DFT results

Q: What does DFT-LDA give for a neutral N vacancy (next to 4 In) in Al1 As1 In2 N2 (P3m1) (24-atom cell)?
A: The density of states within about 0.4 eV of the Fermi level is 0.167 states/eV per atom.

Task: estimate the DFT-LDA result for Mn substituting for Pb in rock-salt PbS (1 in 16).
Answer: net spin moment of the cell 5 μB and largest spin moment on one atom 4.495 μB

Q: What does HSE06 hybrid DFT give for Sb substituting for Cu in Cu3Au-type PtCu$_{3}$ (1 in 24)?
A: The substitution energy is -0.87 eV.

Task: estimate the HSE06 hybrid DFT result for a neutral In antisite on the Al site (site 1 of 4) in Al4 In2 N3 P3 (P1) (24-atom cell).
Answer: density of states within about 0.4 eV of the Fermi level 0.068 states/eV per atom

Q: What does EAM (force field) give for the (11$\bar{2}$0) Co1 Cu2 Ni1 surface (R3m) (7.4 Å film)?
A: The surface energy is 1.92 J/m².

Task: estimate the WC result for the (110) fluorite-type PtSn$_{2}$ surface (Fm$\bar{3}$m) (11.4 Å film) (remark: doubtful: it includes the strain energy of another functional's geometry).
Answer: surface energy 0.74 J/m²

Task: estimate the r²SCAN+SOC result for the (001) surface of MgLa2 (Cmcm) (11.4 Å film) (remark: doubtful: the cells may differ in a second way, such as a distortion that only some of them made, so their differences needn't come from the stated change).
Answer: work function 3.16 eV

Q: What does optB88-vdW give for Cr5 Mg1 Se8 (F$\bar{4}$3m)?
A: The magnetic moment is 1.14 μB per atom.

Q: What does r2SCAN meta-GGA give for Ta substituting for Ca in infinite-layer CaCuO$_{2}$ (1 in 8) (remark: doubtful: the result may have an error that comes from the set-up or the analysis)?
A: The mean distance from the doped site to its 8 nearest neighbours is 2.197 Å.

Q: What does MACE-MPA-0+D3(BJ) (machine-learned potential) give for In1 K1 O2 (P6$_{3}$/mmc)?
A: The lowest optical phonon at the zone centre (negative if imaginary) is 51.75 cm⁻¹.

Task: estimate the r2SCAN meta-GGA result for Ru substituting for Mn in Ga4 Mn1 (R$\bar{3}$m) (1 in 6).
Answer: substitution energy -0.44 eV

Q: What does r2SCAN meta-GGA give for C substituting for B in Al1 B2 Mg2 Rh5 (P4/mbm) (1 in 8)?
A: The substitution energy is 1.86 eV.

Q: What does HSE06 hybrid DFT give for Ca substituting for Ta (12-fold site) in B2 Ta3 (P4/mbm) (1 in 18)?
A: The density of states within about 0.4 eV of the Fermi level is 0.268 states/eV per atom.

Task: estimate the rev-vdW-DF2 result for Cd substituting for Nb (8-fold site) in gamma-Nb$_{5}$Si$_{3}$ (1 in 20) (remark: doubtful: it includes the strain energy of another functional's geometry).
Answer: substitution energy 2.60 eV

Q: What does HSE06 hybrid DFT give for the (001) N1 Zn1 Zr2 surface (Cmcm) (6.6 Å film)?
A: The work function is 3.46 eV.

Q: What does DFT (PBEsol) give for the (010) Cu2 Rb2 S4 Zr1 surface (C2/m) (3.8 Å film)?
A: The surface energy is 0.29 J/m².

Task: estimate the r2SCAN meta-GGA result for a neutral Cu vacancy (next to 8 Ag and 4 Cu) in Ag5 Cu3 (Cm) (32-atom cell).
Answer: mean outward shift of the defect site's first shell of neighbours -0.003 Å and largest shift of a host atom 0.029 Å

Task: estimate the DFT (PBEsol) result for Ga1 Mo1 Ta2 (P4/mmm).
Answer: volume 16.2 Å³ per atom

Q: What does MACE-MPA-0 (machine-learned potential) give for La3 Si4 Y1 (Amm2)?
A: The formation energy is -0.75 eV per atom.

Task: estimate the HSE06 hybrid DFT result for the (110) Ca1 Sn1 Zn1 surface (F$\bar{4}$3m) (7.0 Å film).
Answer: electron affinity 3.56 eV

Q: What does N12 give for Ba1 Ni1 Pd1 Zn1 (R3m) (remark: doubtful: it includes the strain energy of another functional's geometry)?
A: The formation energy is -0.28 eV per atom.

Q: What does HSE06 hybrid DFT give for the (10$\bar{1}$0) Co5 Fe1 surface (P$\bar{6}$2m) (14.8 Å film) (remark: doubtful: the cells may be in different spin or electronic states, so their differences needn't come from the stated change)?
A: The density of states within about 0.2 eV of the Fermi level is 0.232 states/eV per atom, the spin polarisation near the Fermi level is -12.61 % and the largest spin moment on one atom is 3.193 μB.

Q: What does SCAN give for a neutral As antisite on the Hf site in As2 Co1 Hf1 Y1 (P6$_{3}$mc) (30-atom cell, from the pure elements) (remark: doubtful: it includes the strain energy of another functional's geometry)?
A: The formation energy is 2.97 eV.

When SnSe (orthorhombic (GeS-type, Pnma)) is measured, the ionisation energy is 4.92 eV ((100) face, XPS secondary cut-off).
Q: What does HSE06 hybrid DFT give for a sheet of SnSe (P21/m) (2 layers) (remark: doubtful: the cells may differ in a second way, such as a distortion that only some of them made, so their differences needn't come from the stated change)?
A: The ionization energy is 4.72 eV.